Computed values

crystal; space group; case; functional; volume [Å³/atom]; experimental value
Ag2CdMg3; P4/mmm, No. 123; -; GGA-PBEsol; 18.6; -
F6PtSr; Fm-3m, No. 225; +4.5% isotropic strain within the (001) plane; DFT-LDA; 20.9; -
MnNi7; Cmmm, No. 65; -; PET-OMat-S (machine-learned potential); 11.0; -
BeMg3S4; I-42m, No. 121; -; HSE; 20.3; -
Fe7Pd3; C2/m, No. 12; -; PET-OMat-S (machine-learned potential); 13.1; -
La4MoSbSe2; P2/m, No. 10; -; GGA-PBEsol; 29.4; -
SeSn; P63mc, No. 186; -; DFT-LDA; 26.8; SeSn (Fm-3m): volume = 27.27 Å³/atom (diffraction)
GaIn3P4; R-3m, No. 166; under 3 GPa; PET-MAD-S 1.6 (machine-learned potential); 19.0; -
Br3HSi; P63, No. 173; -; HSE06+D3; 33.0; -
C14H14N4O6; P-1, No. 2; -; r2SCAN+D3(BJ); 8.7; volume = 9.08 Å³/atom (100 K, diffraction)
Lu4Ge3; I-43d; at 1.5 GPa; r²SCAN; 22.3; -
S2Se2VZr; P-3m1, No. 164; under 2 GPa; rev-vdW-DF2; 20.1; -